Computed values

Ni2MnFe intermetallic (space group P4/mmm)
functional: PBEsol
density of states within about 0.4 eV of the Fermi level: 1.283 states/eV per atom
spin polarisation near the Fermi level: 24.81 %
largest spin moment on one atom: 2.256 μB
energy relative to the Pmmm order: 63.91 meV/atom

IrCu2Ni intermetallic (space group I4/mmm)
functional: PET-OMat-S (machine-learned potential)
volume: 12 Å³/atom

C10H12Sb2O4 (space group P-1)
functional: HSE06+D3(BJ)
computed smallest direct gap: 4.751 eV

scandium copper vanadium oxide ScCuV2O7 (space group C2)
functional: HSE06
computed smallest direct gap: 2.356 eV

hafnium tin sulfide HfSnS4 (space group P2/m), lattice parameters set to SnPtS4 values
functional: HSE06
remark: doubtful
computed band gap: 0.5 eV

TiIrSi (space group Pnma), +1% uniaxial strain along [001]
functional: r²SCAN
longest distance from Ti to its first shell of neighbours: 2.913 Å
mean transverse strain: -0.325 %

yttrium fluoroselenide (space group P6_3/mmc)
functional: HSE06
volume: 21 Å³/atom
experiment: YSeF (Pnma): volume = 21.28 Å³/atom (diffraction)

niobium cobalt silicide Nb2Co4Si3 (space group P-3m1), lattice parameters set to Nb2Co4Al3 values
functional: PBEsol
mean distance to the nearest neighbour: 2.494 Å
mean distance from the Si site to its 14 nearest neighbours: 2.764 Å

Cs2MoI6 (space group P-3m1)
functional: HSE06
magnetic moment: 0.2 μB/atom

Mg3ZnSe3Te (space group Pmm2)
functional: WC
remark: doubtful: it includes the strain energy of another functional's geometry
formation energy: -1.0 eV/atom

Ir4Cu intermetallic (space group I4/m)
functional: MACE-MPA-0 (machine-learned potential)
formation energy: 0.1 eV/atom

Ba4SbTe2Br (space group I4/mmm)
functional: PET-OMAD-S+D3(BJ) (machine-learned potential)
lowest optical phonon at the zone centre (negative if imaginary): 38.08 cm⁻¹

CuAu-ordered copper indium sulfide (space group P-4m2)
functional: r²SCAN
formation energy: -0.6 eV/atom
experiment: CuInS2 (I-42d): formation enthalpy = -222 kJ/mol (give or take 0.034, from 902 to 1,110 K, by Knudsen-cell mass spectrometry)

CdAgCuGeSe2Te2 (space group P1), under uniaxial strain of -1% in the [010] direction
functional: PET-MAD-S 1.6 (machine-learned potential)
volume: 27 Å³/atom

palladium selenide Pd4Se (space group P-42_1c)
functional: rMS-RPBEl
computed band gap: 0.0 eV
experiment: band gap = 0 eV (a metal, no gap)

MnFeNi4Ga2 intermetallic (space group P4/mmm), under uniaxial strain of +1% in the [001] direction
functional: r²SCAN
density of states within about 0.2 eV of the Fermi level: 0.390 states/eV per atom
spin polarisation near the Fermi level: -10.89 %
largest spin moment on one atom: 3.733 μB
energy relative to the unstrained cell: 0.283 meV/atom
uniaxial stress, positive in tension: 0.735 GPa

cobalt germanide Co7Ge (space group Fm-3m)
functional: HSE06
remark: doubtful: it includes the strain energy of another functional's geometry
formation energy: -0.2 eV/atom

titanium tungsten aluminum carbide Ti3W3Al2C4 (space group P3m1), +1.6% uniaxial deformation along [0001], cell otherwise fixed
functional: LDA
computed band gap: 0.0 eV

BiAl2Rb2AsH2 (space group Pm), under uniaxial strain of -1.6% in the [010] direction
functional: PBEsol
computed band gap: 1.2 eV

magnesium titanium oxide Mg6TiO8 (space group Fm-3m), under uniaxial strain of -1% in the [001] direction
functional: r²SCAN
lowest optical phonon at the zone centre (negative if imaginary): 194.8 cm⁻¹

TlNaKPO4 (space group I-4)
functional: DSH
computed band gap: 6.5 eV

TiV2Si2C5 (space group P3m1)
functional: LDA
remark: doubtful: the average over energy may be far from the value at the Fermi level itself, and can even change the other way
density of states within about 0.2 eV of the Fermi level: 0.475 states/eV per atom

cobalt nickel indium antimonide CoNiInSb (space group Pmn2_1)
functional: PBEsol
lattice constant a: 3.930 Å
lattice constant b: 6.012 Å
lattice constant c: 5.314 Å
density: 9.370 g/cm³
mean distance to the nearest neighbour: 2.544 Å

Zn3Sn5 intermetallic (space group Pmmm)
functional: PBEsol
computed band gap: 0.0 eV